First-principles data

Within MN12-SX, Cs2PtF4Cl2 in I4/mmm is found to have a calculated min. direct gap of 3.829 eV.

Within PBE0-1/3, zinc selenide (+3% [001] uniaxial strain, lateral dimensions fixed) is found to have a calculated min. direct gap of 3.499 eV. Experiment gives unstrained ZnSe (F-43m) a band gap of 2.82 eV.

Within HSE06 hybrid DFT, Mg3La2Ag in Pmm2 is found to have an atomic volume of 27.4 Å³ per atom.

Within PET-OMat-S (machine-learned potential), In4Al2PSb5 in P3m1 is found to have a C44 of 17.61 GPa, a ν_VRH of 0.296, a calculated Vickers hardness (empirical relation) of 2.984 GPa, a polycrystalline longitudinal sound velocity of 3.738 km/s, a S-wave velocity of the polycrystalline material of 2.010 km/s and a Debye temperature (elastic) of 209.1 K.

Within M05-2X, wurtzite-stannite Cu2CdSiS4 (+0.75% [010] uniaxial strain) is found to have a calculated min. direct gap of 5.055 eV. Experiment gives unstrained Cu2CdSiS4 (orthorhombic, Pmn21) a band gap of 2.45 eV.

Within HSE06 hybrid DFT, Mg3Zn2O5 in R-3m is found to have a calculated bandgap of 4.71 eV.

Within SevenNet-l3i5 (machine-learned potential), Li2MnSnSe4 in I-4 is found to have an atomic volume of 26.2 Å³ per atom.

Within r2SCAN meta-GGA, Mg3Zn3S5Se in P3m1 is found to have an average electron effective mass of 0.22 mₑ.

Within DFT (PBEsol), Pt7Au in Fm-3m (remark: without LO-TO splitting) is found to have an ω_max(Γ) of 200 1/cm.

lonsdaleite silicon (-1% [0001] uniaxial strain) was studied in DFT (PBEsol) (remark: without LO-TO splitting), where its ω_max(Γ) equals 509 1/cm. Experiment gives unstrained Si (4-layer polytype, P63/mmc) a highest zone-centre phonon of 516 cm⁻¹ (powder, Raman at room temperature).

Within r2SCAN meta-GGA, Mg4TeSe3 in Pm-3m is found to have a lowest zone-centre optic mode frequency (negative when imaginary) of 63.50 1/cm.

Within HSE06+D3(BJ), HfSnSe4 in P2/m (on the lattice of HfTiSe4) (remark: doubtful) is found to have a calculated min. direct gap of 0.982 eV.

ZnBeAsH in P3m1 was studied in DFT-LDA, where its near-Fermi-level density of states (DOS, window half-width ≈ 0.4 eV) equals 0.187 states/eV per atom.

Hf2Ir2BiSb in P-4m2 was studied in SCAN+rVV10, where its average electron effective mass equals 0.08 mₑ.

Within ωB97X, GaAl2As2Sb in Cm is found to have a calculated min. direct gap of 5.904 eV.

Within DFT (PBEsol), Sr2AlO3H in I4mm (-3% biaxial strain in the (110) plane) is found to have a calculated bandgap of 3.85 eV.